Simulation summary

We ran r2SCAN+rVV10 on Fr2NaPmCl6 (Fm-3m) and found that its E_form is -2.50 eV per atom.
When orthorhombic Na5AuO5C (Pmm2) is calculated with r²SCAN, the E_form is -1.51 eV per atom.
We ran r²SCAN on orthorhombic SnMn3 (Pmmn) and found that its E_form is -0.04 eV per atom.
We ran r²SCAN on tetragonal Zn2Pd4MgGe (P4/mmm) and found that its E_form is -0.54 eV per atom.
When CsAgBiCl6 (C2) is calculated with r2SCAN+rVV10, the E_form is -1.25 eV per atom.
When monoclinic BaP3 (C2/m) is calculated with r2SCAN+rVV10, the E_form is -0.85 eV per atom.
When rhombohedral HfDy3Rb3Se8 (R-3m) is calculated with r2SCAN+rVV10, the E_form is -1.94 eV per atom.
We ran r²SCAN on Co4Ni4Ir (C2/m) and found that its E_form is 0.00 eV per atom.
When Tl2Ag2PuSe4 (C2/m) is calculated with r2SCAN+rVV10, the E_form is -0.78 eV per atom.
When NaPbMnCl6 (C2) is calculated with r2SCAN+U+rVV10, the E_form is -1.44 eV per atom.
When EuIr2 (Fd-3m) is calculated with r²SCAN, the E_form is -0.58 eV per atom.
We ran r²SCAN on monoclinic NbSr2N3 (C2/c) and found that its E_form is -1.20 eV per atom.
When rhombohedral Cu7Mg2Y3 (R-3m) is calculated with r²SCAN, the E_form is -0.13 eV per atom.
We ran r²SCAN on hexagonal Zr4C2SbSe (P-6m2) and found that its E_form is -1.15 eV per atom.
When orthorhombic ZnPd5Ca6 (Immm) is calculated with r²SCAN, the E_form is -0.59 eV per atom.
When rhombohedral ZnNi2Sr (R-3m) is calculated with r²SCAN, the E_form is -0.17 eV per atom.
We ran r²SCAN on tetragonal iridium dioxide (P42/mnm) and found that its E_form is -0.95 eV per atom. As measured, IrO2 (P42/mnm) has a formation enthalpy of -249.4 kJ/mol (tetragonal, 298 K).
When orthorhombic IrZr3S (Cmcm) is calculated with r²SCAN, the E_form is -1.19 eV per atom.
When LaCuAl (C2/m) is calculated with r²SCAN, the E_form is -0.37 eV per atom.
When orthorhombic Gd3Ba3NaSi6O20 (Ama2) is calculated with r²SCAN, the E_form is -3.31 eV per atom.
We ran r2SCAN+rVV10 on orthorhombic InMgLaTe3 (Cmcm) and found that its E_form is -1.10 eV per atom.
We ran r²SCAN on orthorhombic RhNb5Ta6 (Immm) and found that its E_form is -0.12 eV per atom.
When orthorhombic CuTi2 (Cmcm) is calculated with r²SCAN, the E_form is -0.05 eV per atom. Measurements on CuTi2 (I4/mmm) find a formation enthalpy of -24.6 kJ/mol (calorimetry).
We ran r2SCAN+rVV10 on C12H16Cl4N2O6Pt (P-1) and found that its E_form is -0.52 eV per atom.
When Ti2Rh2Au (P4/mbm) is calculated with r²SCAN, the E_form is -0.68 eV per atom.
We ran r2SCAN+rVV10 on NaHgScCl6 (P-31c) and found that its E_form is -1.86 eV per atom.
When tetragonal Mo5W4Sc (P4/mmm) is calculated with r²SCAN, the E_form is 0.04 eV per atom.
We ran r²SCAN on monoclinic WVTa3 (C2/m) and found that its E_form is -0.04 eV per atom.
We ran r2SCAN+rVV10 on monoclinic Gd3Te2Se2 (C2/m) and found that its E_form is -1.89 eV per atom.
When KYSiSe4 (P21) is calculated with r2SCAN+rVV10, the E_form is -1.43 eV per atom.
When monoclinic PaBa2Tl3O6 (C2/m) is calculated with r²SCAN, the E_form is -2.36 eV per atom.
When monoclinic SmPrNa2Se4 (P2/m) is calculated with r2SCAN+rVV10, the E_form is -1.96 eV per atom.